Q: What does PBE0-1/3 give for Ba1 Pd2 S4 (P21/m, monoclinic) ((001) plane strained biaxially by +1.6%)?
A: The calculated smallest direct gap is 3.458 eV.

Q: What does evGW@r²SCAN give for beta-InSe (P63/mmc, hexagonal)?
A: The calculated smallest direct gap is 1.534 eV.
When it is measured, the band gap is 1.34 eV (as the energy of the lowest free exciton, at 17 K, by optical absorption, on a single crystal).

Q: What does DD-RSH-CAM give for Ba1 K2 O7 Ta2 (I4/mmm, tetragonal) (fixed K2SrTa2O7 cell)?
A: The calculated smallest direct gap is 5.443 eV.

Task: estimate the GLLB-SC result for CdAuF5 (P-1) (-0.75% biaxial strain in the (001) plane).
Answer: calculated smallest direct gap 3.952 eV

Task: estimate the hybrid DFT (HSE06) result for Ca5 Ni2 S12 Sr3 (R32, rhombohedral) (-2.4% equibiaxial strain in (11-20), other strain components zero).
Answer: calculated smallest direct gap 0.954 eV

Q: What does hybrid DFT (HSE06) give for Hg2 S6 Sn1 Zn3 (P1, triclinic)?
A: The calculated smallest direct gap is 1.984 eV, the shear modulus (Hill average) is 12.15 GPa, the Young's modulus (Hill average) is 34.10 GPa, the Poisson's ratio (Hill average) is 0.404, the longitudinal speed of sound in a polycrystal is 3.771 km/s and the transverse speed of sound in a polycrystal is 1.514 km/s.

Task: estimate the DFT (r2SCAN) result for O3 Sn1 Zn1 (R32, rhombohedral) (fixed ZnPbO3 cell).
Answer: calculated smallest direct gap 1.635 eV
Measurements on unstrained O3 Sn1 Zn1 (R-3) find a band gap of 3.7 eV (powder, optical absorption).

Q: What does HSE06@PBE give for CaCN2 (I-42d)?
A: The calculated smallest direct gap is 4.799 eV.